DFT results

Task: estimate the PBEsol result for Ta₂WSi₆ (C222).
Answer: volume per atom 14.0 Å³ per atom

Q: What does SevenNet-l3i5 (machine-learned potential) give for CdY₂PbO₆ (R3)?
A: The volume per atom is 14.9 Å³ per atom.

Q: What does LDA give for Ga₆NPSb₄ (Pmm2)?
A: The volume per atom is 23.2 Å³ per atom.

Task: estimate the SevenNet-l3i5 (machine-learned potential) result for MgCaZn₃Te₅ (Imm2).
Answer: volume per atom 33.2 Å³ per atom

Q: What does PBEsol give for Pd₂B (I4/mcm)?
A: The volume per atom is 11.5 Å³ per atom.
In the lab, Pd2B (Pnnm) shows a volume of 12.47 Å³/atom (diffraction).

Q: What does GFN1-xTB (tight binding) give for ordered Sn₀.₁₂₅Si₀.₃₇₅Ge₀.₅ (R3m)?
A: The volume per atom is 24.2 Å³ per atom.

Q: What does PET-MAD-S 1.6 (machine-learned potential) give for AlN (aluminium nitride) (P4₂/mnm)?
A: The volume per atom is 10.8 Å³ per atom.
Measurements on AlN (P63mc) find a volume of 10.43 Å³/atom (diffraction).

Q: What does r2SCAN give for MnGa₄ (Im3̄m) (-1% biaxial strain in the (111) plane)?
A: The volume per atom is 17.0 Å³ per atom.

Task: estimate the PBEsol result for PtAl3 (R-3m).
Answer: volume per atom 15.6 Å³ per atom

Task: estimate the AM05 result for ilmenite-type MgGeO3 (R-3).
Answer: volume per atom 10.1 Å³ per atom
When MgGeO3 (R-3) is measured, the volume is 9.67 Å³/atom (diffraction).

Task: estimate the r2SCAN result for BaTa₂O₆ (barium metatantalate) (P3̄1m) (-3% biaxial strain in the (11-20) plane).
Answer: volume per atom 15.1 Å³ per atom

Task: estimate the r2SCAN result for chalcopyrite BeSnAs2 (I-42d).
Answer: volume per atom 22.2 Å³ per atom

Task: estimate the Stillinger-Weber (force field) result for Hg3CdS4 (P-43m).
Answer: volume per atom 25.1 Å³ per atom

Q: What does PBEsol give for rocksalt magnesium telluride?
A: The volume per atom is 25.8 Å³ per atom.
Measurements on MgTe (P63mc) find a volume of 32.42 Å³/atom (diffraction).

Q: What does sX-LDA give for L12 Pt₃Ga?
A: The volume per atom is 14.4 Å³ per atom.
As measured, Pt3Ga (P4/mbm) has a volume of 14.76 Å³/atom (diffraction).

Q: What does PET-OMat-S (machine-learned potential) give for ordered In₀.₈₇₅Al₀.₁₂₅N (P3m1)?
A: The volume per atom is 15.4 Å³ per atom.

Task: estimate the LDA result for 15R-zinc(II) sulfide (R3m) (+1.5% biaxial strain in the (0001) plane).
Answer: volume per atom 19.1 Å³ per atom
Measurements on unstrained ZnS (15-layer polytype, R3m) find a volume of 19.85 Å³/atom (diffraction).

Q: What does r2SCAN give for NbAu₄ (I4/m)?
A: The volume per atom is 17.4 Å³ per atom.

Task: estimate the PET-OMat-S+D3(BJ) (machine-learned potential) result for Cu2SiS2Te (Imm2).
Answer: volume per atom 19.6 Å³ per atom

Q: What does SevenNet-0 (machine-learned potential) give for Be2ZnCdTe4 (Pc)?
A: The volume per atom is 27.4 Å³ per atom.

Q: What does HISS+SOC give for chalcopyrite cadmium germanium diarsenide (at 2 GPa)?
A: The volume per atom is 24.1 Å³ per atom.

Task: estimate the mBEEF result for MoSi2-type Au₂Al.
Answer: volume per atom 15.9 Å³ per atom

Task: estimate the PBEsol+D3 result for Ga2AlBN4 (P-42m).
Answer: volume per atom 9.7 Å³ per atom

Q: What does BEEF-vdW give for Rb₂ZnGeSe₄ (I4̄2m)?
A: The volume per atom is 30.5 Å³ per atom.